Computed values

With r²SCAN, we obtain for Hg1 O6 Ru1 Sr2 [No. 12] (on the lattice of Sr2RuZnO6) (remark: without LO-TO splitting) a highest Γ-point phonon frequency of 729 cm^-1.
With SevenNet-l3i5 (machine-learned potential), we obtain for Fe3Ge [Pm-3m] (-1.6% biaxial strain in the (001) plane) (remark: without LO-TO splitting) a highest Γ-point phonon frequency of 201 cm^-1.
With LDA, we obtain for strontium dioxide (SrO2) [No. 205] a mean atomic volume of 15 Å^3/atom. Experiment gives SrO2 (I4/mmm) a volume of 13.76 Å³/atom (diffraction).
Calculations on Br2 Cd1 Cs4 Hg1 [No. 38] with GGA-PBEsol yield a polycrystalline longitudinal elastic wave velocity v_l of 1.772 km s⁻¹, a S-wave velocity of the polycrystalline material of 0.957 km s⁻¹ and a Debye temperature Θ_D from the average sound velocity of 86.79 K.
Calculations on Ag2 Ge1 Te3 [No. 44] with r²SCAN yield a calculated band gap E_g of 0.0 eV. As measured, Ag2 Ge1 Te3 (phase not stated) has a band gap of 0.25 eV (thermal gap, transport).
Calculations on Hf2GePtS8 [C2/m] (on the lattice of Hf2SnPtS8) with HSE yield a calculated band gap E_g of 1.2 eV.
Calculations on Bi1 In4 Sb3 [No. 215] (+1.5% biaxial strain in the (001) plane) with MACE-MPA-0 (machine-learned potential) yield a min. optical phonon freq. at Γ (imag. as negative) of 38.40 cm^-1.
With LDA, we obtain for KRhF6 [R-3] (remark: doubtful: it includes the strain energy of another functional's geometry) a formation energy of -2.0 eV/atom.
With SCAN, we obtain for O3 Ti1 [No. 182] (on the lattice of IrO3) (remark: doubtful: the run may have ended in a false, metastable or unconverged electronic or spin state) a magnetization M of 0.0 Bohr magnetons per atom.
With rSCAN, we obtain for Sc1 W1 [No. 129] (on the lattice of TiW) a density of states within about 0.2 eV of the Fermi energy of 0.692 states/eV per atom and an average Fermi velocity of 4.190 10⁵ m/s.
Calculations on Ba1 O7 Sr1 V2 [No. 5] with r2SCAN+D3(BJ) yield a one-third of the trace of the high-frequency dielectric tensor of 3.309 and a zero-frequency electronic refractive index (directional average) of 1.819.
Calculations on ceria (ceric oxide) [No. 225] (-1.5% biaxial strain in the (110) plane) with SevenNet-l3i5 (machine-learned potential) yield a ΔE vs. the undeformed cell of 4.990 meV atom⁻¹ and a mean in-plane normal stress in the tension-positive convention of -3.978 GPa.
Calculations on HfTi3P4 [Pm-3m] with PET-OMAD-S (machine-learned potential) yield a min. optical phonon freq. at Γ (imag. as negative) of 69.76 cm^-1.
Calculations on cubic cadmium difluoride (-0.75% uniaxial strain along [111]) with PET-MAD-S 1.6 (machine-learned potential) yield a ΔE vs. the undeformed cell of 0.172 meV atom⁻¹ and an axial stress under uniaxial loading (tensile positive) of -0.562 GPa.
Calculations on Cs1 N1 Sb1 [No. 12] with PET-OMAD-S (machine-learned potential) yield an ω_max(Γ) of the simulation cell of 2092 cm^-1.
With GGA-PBEsol, we obtain for Al2 Cu1 Hf2 Pd1 [No. 12] a min. optical phonon freq. at Γ (imag. as negative) of 84.86 cm^-1.
With r²SCAN, we obtain for Ba2 Ca1 O3 S3 Zn3 [No. 146] (-4.5% biaxial strain in the (0001) plane, other dimensions held) a ⟨d_NN⟩ of 2.109 Å, a minimum first-shell coordination distance d_min of Ba of 2.452 Å and a longest Ba bond length in the first coordination shell of 2.462 Å.
With LDA, we obtain for Pt1 Te5 [No. 2] a density of states within about 0.4 eV of the Fermi energy of 0.410 states/eV per atom.
With r²SCAN, we obtain for Si1 Sn1 [No. 186] (-1% biaxial strain in the (0001) plane) a calculated band gap E_g of 0.7 eV.
With PET-OMAD-S (machine-learned potential), we obtain for Al3 Cu1 Rh2 [No. 123] a min. optical phonon freq. at Γ (imag. as negative) of 109.2 cm^-1.
Calculations on F1 La1 S2 Sr1 [No. 129] with r2SCAN+SOC yield a mean atomic volume of 24 Å^3/atom.
With r²SCAN, we obtain for B2 N1 P1 [No. 115] (+1.2% biaxial strain in the (110) plane) a mean atomic volume of 9 Å^3/atom.
With GGA-PBEsol, we obtain for magnesium ditelluride (MgTe2) [No. 140] (remark: doubtful: the cell is unstable against strain in DFT) an elastic stiffness constant C11 of 54.62 GPa, an elastic stiffness constant C12 of 93.06 GPa, an elastic stiffness constant C13 of 19.74 GPa, an elastic stiffness constant C33 of 72.08 GPa and an elastic stiffness constant C44 of 17.96 GPa.
With optPBE-vdW, we obtain for Au1 Mg1 N1 Ni2 [No. 123] a density of states within about 0.4 eV of the Fermi energy of 0.700 states/eV per atom.